DFT results

## In2Ga4Te3S3, Sb substituting for Te (next to 1 Ga and 2 In) in a sheet, 16.7% Sb
HSEsol results
remark: doubtful
WF: 5.66 eV

## InSb3Se6 [P21/m], (010) surface, 8.2 Å film
MACE-MPA-0 (machine-learned potential) results
specific surface energy: 0.16 J/m^2

## cubic Be2C [Fm-3m, cubic]
WC results
hole effective mass (harmonic mean over directions): 0.296 mₑ
polycrystalline shear modulus in the Voigt-Reuss-Hill approximation: 229.5 GPa
E_VRH: 500.6 GPa
single-crystal elastic constant C11: 570.4 GPa
single-crystal elastic constant C12: 20.45 GPa
single-crystal elastic constant C44: 203.3 GPa
experiment: Young's modulus 314.4 GPa (CaF2 type)

## Li3AsSSe3 [Cm]
PET-OMAD-S (machine-learned potential) results
average volume per atom: 22.5 Å³ per atom

## tetragonal Al3Ni2Rh(101) surface [P4/mmm, tetragonal], film thickness 13.8 Å
r2SCAN+rVV10 results
DOS within ~0.2 eV of EF: 0.425 states/eV per atom

## beta-ZrSi [Cmcm]
r2SCAN+SOC results
DOS within ~0.4 eV of EF: 0.318 states/eV per atom

## cubic AlRuMnTi(110) surface [F-43m, cubic], film thickness 8.4 Å
rev-vdW-DF2 results
magnetization M: 0.55 Bohr magnetons per atom

## hexagonal Mg5Sr [P6/mmm, hexagonal]
GGA-PBEsol results
DOS within ~0.4 eV of EF: 0.550 states/eV per atom

## tetragonal NiRu3Co4 [P-4m2, tetragonal]
SevenNet-l3i5 (machine-learned potential) results
average volume per atom: 11.9 Å³ per atom

## MgLaSn [I4/mmm]
PET-OMat-S (machine-learned potential) results
formation energy from the elements: -0.62 eV per atom

## cubic MnCrV2(110) surface [Fm-3m, cubic], film thickness 4.0 Å
HISS results
DOS within ~0.2 eV of EF: 0.816 states/eV per atom

## cubic NiUSrBaO6 [F-43m, cubic]
GGA-PBEsol results
remark: doubtful
magnetization M: 0.20 Bohr magnetons per atom

## orthorhombic MoPO4 [Cmcm, orthorhombic], vanadium substituting for molybdenum, 1 of 8 replaced
HSE results
remark: not the ground state; doubtful
calculated largest gap near EF: 1.887 eV

## Ti2GaC MAX phase [P63/mmc], Co substituting for Ga, 1 in 8
BEEF-vdW results
DOS within ~0.4 eV of EF: 0.533 states/eV per atom
degree of spin polarisation around EF: -5.60 %
total spin moment per cell: 0.267 μ_B
max. atomic spin moment ms: 1.051 μ_B

## rhombohedral GaRu4Zr3 [R-3m, rhombohedral], neutral zirconium-site vacancy (14-fold site), 32-site supercell
r²SCAN results
DOS within ~0.4 eV of EF: 0.504 states/eV per atom

## monoclinic Ga3AlIn6P10 [C2, monoclinic]
DFT-LDA results
conduction-band effective mass: 0.07 mₑ

## tetragonal Ga2NiPtSr [P4/nmm, tetragonal], neutral gallium-site vacancy (4-fold site), 30-site supercell
N12 results
DOS within ~0.4 eV of EF: 0.506 states/eV per atom

## cubic AlFeCo2 [Fm-3m, cubic]
WC results
DOS within ~0.4 eV of EF: 0.413 states/eV per atom
degree of spin polarisation around EF: 4.48 %
max. atomic spin moment ms: 2.693 μ_B
experiment: CoFe0.5Al0.5 (Pm-3m): ordered moment 2.68 μB (film, 10 nm, for Fe, 300 K, XMCD sum rules)

## Sc4AsSe4 [I4/m]
HISS results
average volume per atom: 22.2 Å³ per atom

## monoclinic Ag2Pt4Se5S [Cm, monoclinic]
PET-OMat-S+D3(BJ) (machine-learned potential) results
bulk elastic modulus: 76 GPa

## hexagonal CoFe3Ta2(10-10) surface [P63/mmc, hexagonal], film thickness 12.2 Å
DFT-LDA results
magnetization M: 0.87 Bohr magnetons per atom

## tetragonal AlZn7Ba2 [P-4m2, tetragonal], gold substituting for zinc (site 4 of 5), 7.14% Au substitution
HSEsol results
DOS within ~0.4 eV of EF: 0.525 states/eV per atom

## orthorhombic LiO(110) surface [Pnma, orthorhombic], film thickness 7.9 Å
HSE12s results
E_vac − E_CBM: 1.42 eV

## cubic Ni4HfMg [F-43m, cubic], neutral hydrogen interstitial defect, 24-atom supercell, referenced to the pure elements
N12 results
remark: doubtful: it includes the strain energy of another functional's geometry
ΔEf: 0.38 eV

## FeNi5 [Cmmm]
GGA-PBEsol results
magnetization M: 0.97 Bohr magnetons per atom

## orthorhombic CaSrGeS4 [Fdd2, orthorhombic]
HSE results
mean interatomic distance between strontium and its 6 nearest neighbouring atoms: 3.021 angstrom

## B2 InRh, tantalum substituting for rhodium, 3.12% Ta substitution
DFT-LDA results
DOS within ~0.4 eV of EF: 0.484 states/eV per atom

## hexagonal GaV2C [P63/mmc, hexagonal], bismuth substituting for gallium, 1 of 8 replaced
vdW-DF2 results
substitutional energy: 2.07 eV

## tetragonal Ni4Mo(101) surface [I4/m, tetragonal], film thickness 11.9 Å
AM05 results
remark: doubtful: it includes the strain energy of another functional's geometry
specific surface energy: 3.41 J/m^2

## orthorhombic Cu2MgSiS2Se2 [Fmm2, orthorhombic]
PBEsol+D3(BJ) results
average volume per atom: 19.3 Å³ per atom

## orthorhombic PbBiRu [Fdd2, orthorhombic]
WC results
formation energy from the elements: 0.30 eV per atom

## cubic Sm3LaN4 [Pm-3m, cubic]
GGA-PBEsol results
formation energy from the elements: -1.26 eV per atom